First-principles data

C15 Au2Bi, 1.5 GPa / TPSS / average volume per atom: 21.1 A^3/atom; vs observed: Au2Bi (Fd-3m) at ambient pressure: volume 20.87 Å³/atom (diffraction)
FeCoW2O8 [P2, no. 3], biaxial ε∥ = +1%, (001) plane / MACE-MPA-0 (machine-learned potential) / average volume per atom: 12.0 A^3/atom
sinoite (Si2N2O), -1% axial strain in the [001] direction / PET-OMat-S+D3(BJ) (machine-learned potential) / average volume per atom: 11.8 A^3/atom; vs observed: unstrained Si2N2O (Cmc21): volume 11.81 Å³/atom (diffraction)
MoAsF [R3m, no. 160], +0.75% axial strain in the [1-100] direction / rVV10 / average volume per atom: 16.8 A^3/atom
SnSi2O6 [C2] / rSCAN / average volume per atom: 14.0 A^3/atom
WTaS3Se [P3m1, no. 156] / PBE+D3(BJ) / average volume per atom: 18.7 A^3/atom
In2Ga2PAs2Sb [Pmm2], -1.6% uniaxial strain along [001] / PET-OMat-S (machine-learned potential) / average volume per atom: 27.2 A^3/atom
Cd5HgSe3Te3 [Cm], -0.5% uniaxial strain along [100] / GGA-PBEsol / average volume per atom: 31.2 A^3/atom
ordered Hf0.5Ti0.5N [C2/m, no. 12] / r²SCAN / average volume per atom: 10.6 A^3/atom
GeSiO4 [Ima2], at 6 GPa / GGA-PBE / average volume per atom: 15.3 A^3/atom
Sn2GeSeTe2 [P3m1] / PET-OMat-S (machine-learned potential) / average volume per atom: 30.0 A^3/atom
pyrochlore Pb2Ta2O7 / PET-MAD-S 1.6 (machine-learned potential) / average volume per atom: 14.0 A^3/atom
Ba2AgSb [Fm-3m], -0.5% biaxial strain in the (110) plane / MACE-MPA-0 (machine-learned potential) / average volume per atom: 37.2 A^3/atom
WAl [Cmmm, no. 65] / r²SCAN / average volume per atom: 15.2 A^3/atom
ordered Cd0.5Mg0.5S0.5Se0.5 [P3m1, no. 156], biaxial ε∥ = -0.75%, (0001) plane / revTPSS / average volume per atom: 25.9 A^3/atom
ordered Sn0.2Si0.8 [C2/m, no. 12] / GGA-PBE / average volume per atom: 21.5 A^3/atom
SrMn2VO6 [C2/m] / PBE+U / average volume per atom: 12.4 A^3/atom
altaite (PbTe) / PET-OMAD-S (machine-learned potential) / average volume per atom: 33.4 A^3/atom; vs observed: volume 33.61 Å³/atom (298 K, diffraction)
DyY2CoGe2 [Pnma] / GGA-PBE / average volume per atom: 22.2 A^3/atom
ordered Si0.5Ge0.5 [Pnma, no. 62], +3% axial strain in the [010] direction / Tersoff (force field) / average volume per atom: 21.6 A^3/atom
Ba2ZrSnO6 [Fm-3m] / SevenNet-l3i5 (machine-learned potential) / average volume per atom: 15.0 A^3/atom
LaAu3SiAl [P2/m, no. 10], -1.5% axial strain in the [100] direction / GGA-PBE / average volume per atom: 20.0 A^3/atom
Mo6FeCo6 [R-3m, no. 166] / GGA-PBE / average volume per atom: 12.7 A^3/atom
InH2F [P4/mmm], -1.5% biaxial strain in the (001) plane / PET-MAD-S 1.6 (machine-learned potential) / average volume per atom: 14.6 A^3/atom
ordered Mg0.2Cd0.4Zn0.4O [C2/m, no. 12] / GGA-PBE / average volume per atom: 11.6 A^3/atom
Ru3Cu [Pmm2, no. 25] / GGA-PBEsol / average volume per atom: 13.0 A^3/atom
huntite-type LaSc3B4O12 / GGA-PBEsol / average volume per atom: 11.0 A^3/atom; vs observed: LaSc3B4O12 (Cc): volume 11.10 Å³/atom (diffraction)
MoHfP2 [P-3m1], +3.6% uniaxial strain along [11-20] / optB88-vdW / average volume per atom: 16.6 A^3/atom
Ti3Ni5 [Im-3m] / SevenNet-l3i5 (machine-learned potential) / average volume per atom: 12.5 A^3/atom
Na3As-type Na3Sb / r²SCAN+rVV10 / average volume per atom: 28.6 A^3/atom; vs observed: volume 29.48 Å³/atom (diffraction)
CoNiGeSi [Pmm2, no. 25], +0.8% axial strain in the [001] direction / GGA-PBEsol / average volume per atom: 11.9 A^3/atom
ordered InP0.25As0.75 [Pc, no. 7] / GFN1-xTB (tight binding) / average volume per atom: 27.7 A^3/atom